formula, space group, system, experiment, theory, remark, result
Ag3PO4, P-43n, -1.6% [001] uniaxial strain, -, sX-LDA, -, computed smallest direct gap 1.981 eV; median energy of the optical transitions 10.18 eV
V2NbGe6, C222, -, -, LDA, -, density of states within about 0.2 eV of the Fermi level 0.556 states/eV per atom
CH6N3O4Re, P-1, at 4 gigapascals, "CH6N3O4Re (P-1) at ambient pressure: volume 10.30 Å³/atom (100 K, diffraction)", r2SCAN+D3(BJ), -, volume 8.7 Å³/atom
Sn2MoHfSe8, C2/m, -, -, mBEEF, doubtful: it includes the strain energy of another functional's geometry, energy of formation -0.52 eV/atom